1. monoclinic GeN2OSi (Cm), (100) in-plane biaxial strain of -1.5%: r²SCAN mean atomic volume 12.6 Å³/atom
2. tetragonal Au2V3Zn (I-42d): GGA-PBE mean atomic volume 16.7 Å³/atom
3. orthorhombic ordered ZnS0.6Se0.2Te0.2 (Imm2), (001) in-plane biaxial strain of -0.5%: LAK mean atomic volume 22.7 Å³/atom
4. rhombohedral ordered Hg0.5Cd0.5Te (R3m): GGA-PBE mean atomic volume 36.3 Å³/atom
5. KPbCl3 (Pm-3m): SevenNet-l3i5 (machine-learned potential) mean atomic volume 37.0 Å³/atom
6. Cu3V2Sb4 (P63/mmc), -1.5% uniaxial strain along [1-100]: RPBE mean atomic volume 19.6 Å³/atom
7. orthorhombic C2Co3Fe3Pb2 (Pmmm): SevenNet-0 (machine-learned potential) mean atomic volume 12.1 Å³/atom
8. orthorhombic ordered HfGe0.5Si0.5O4 (Cmm2): MACE-MPA-0 (machine-learned potential) mean atomic volume 10.6 Å³/atom
9. rhombohedral KCrS2 (potassium chromium disulfide) (R-3m), ferromagnetically ordered: r²SCAN mean atomic volume 20.4 Å³/atom; vs expt.: KCrS2 (R-3m): volume 19.99 Å³/atom (diffraction)
10. monoclinic Fe3Mn2Ni5 (P2/m), (001) in-plane biaxial strain of +3%: MACE-MPA-0 (machine-learned potential) mean atomic volume 12.0 Å³/atom
11. 4H-zinc sulfide: LDA mean atomic volume 19.0 Å³/atom; vs expt.: volume 19.81 Å³/atom (4-layer polytype, diffraction)
12. CoNi3Si8 (C2/m), +1.5% uniaxial strain along [010]: GGA-PBEsol mean atomic volume 12.9 Å³/atom
13. monoclinic Hf2PtS8Sn (P2/m), under uniaxial strain of -1.6% in the [100] direction: PBE+D3(BJ) mean atomic volume 20.8 Å³/atom
14. As (Pm-3m): LDA mean atomic volume 19.1 Å³/atom; vs expt.: As (R-3m): volume 21.52 Å³/atom (299 K, diffraction)
15. wurtzite MgTe (P63mc), -3% biaxial strain in the (10-10) plane: GGA-PBE mean atomic volume 33.4 Å³/atom; vs expt.: unstrained MgTe (P63mc): volume 33.00 Å³/atom (diffraction)
16. orthorhombic GeSi2 (Imm2), (001) in-plane biaxial strain of -0.8%: r²SCAN mean atomic volume 20.7 Å³/atom